RuCoNiAl3 (space group P4mm), +1% (110) biaxial strain | DFT-HSE06 | softest optical mode frequency at q = 0 (negative if unstable): 131.3 cm-1
TiCuAl (space group Imma) | DFT-HSE06 | volume per atom: 15 Å³/atom
33R-SiC, +0.5% (11-20) biaxial strain | PET-OMat-S (machine-learned potential) | volume per atom: 11 Å³/atom; vs measured: unstrained SiC (P3m1): volume 10.34 Å³/atom (diffraction)
PbCdSn2Se4 (space group P2/m), uniaxially strained by -1.5% along [100] | DFT-HSE06 | energy relative to the unstrained structure: 1.075 meV atom⁻¹ | uniaxial stress σ (positive in tension): -0.800 GPa